Computed values

Hg2Pb3S4Se (space group I-4m2); sX-LDA; calculated E_g^dir 1.099 eV
K2NiF4-type Ba2O4Zr, [001] axis strained uniaxially by +2%; HSEsol; calculated E_g^dir 4.819 eV; median ħω of optical transitions 9.905 eV
CH3N3O2S (space group P-1), +3% uniaxial strain along [001], other dimensions held; DD-r²SCANH; calculated E_g^dir 8.434 eV
Ag2BiGaGeO6 (space group C2); mBEEF; calculated E_g^dir 2.533 eV
Ba2S3Zn (space group Pnma), under biaxial strain of +1.6% in the (001) plane; HISS; calculated E_g^dir 3.266 eV; vs measured: unstrained Ba2S3Zn (Pnma): band gap = 3.18 eV (powder, optical absorption spectrum)
Ca3HfO7Ti (space group I4mm), P = 8 GPa; DD-PBE0; calculated E_g^dir 4.092 eV
Al3BGaP5 (space group Cm), [001] axis strained uniaxially by +1%; HSE06; calculated E_g^dir 1.841 eV; E_strain 0.705 meV atom⁻¹; σ (uniaxial, tension positive) 1.251 GPa
Ba3In2O6 (space group I4/mmm), under biaxial strain of -2.4% in the (001) plane; SCAN; calculated E_g^dir 2.153 eV
BiCuO8W2 (space group P1), P = 10 GPa; sX-LDA; calculated E_g^dir 1.885 eV; vs measured: BiCuO8W2 (P1) at ambient pressure: smallest direct gap = 1.91 eV (powder, UV-visible absorption)
ZrTeS2 (space group Pm), +3% biaxial strain in the (001) plane, other dimensions held; HSE06+D3(BJ); calculated E_g^dir 1.154 eV
rock-salt BrK, [111] axis strained uniaxially by +3%; AM05; calculated E_g^dir 4.482 eV; vs measured: unstrained BrK (Fm-3m): band gap = 7.4 eV
AgAl2LiSe4 (space group I-42m); HSE03; calculated E_g^dir 2.392 eV
Se3Sn2Sr (space group Immm), [010] axis strained uniaxially by +1.2%; HLE17; calculated E_g^dir 1.468 eV
MgPbS2 (space group Pmmn), at the lattice parameters of BaMgS2; HSEsol; calculated E_g^dir 2.491 eV
beta-berlinite (AlO4P), (0001) biaxial strain, ε_∥ = +2%, ε_⊥ = 0; HSE06@PBE; calculated E_g^dir 7.306 eV
CaCs2S4Zn2 (space group C2/m); GW (G0W0 from r²SCAN); calculated E_g^dir 4.228 eV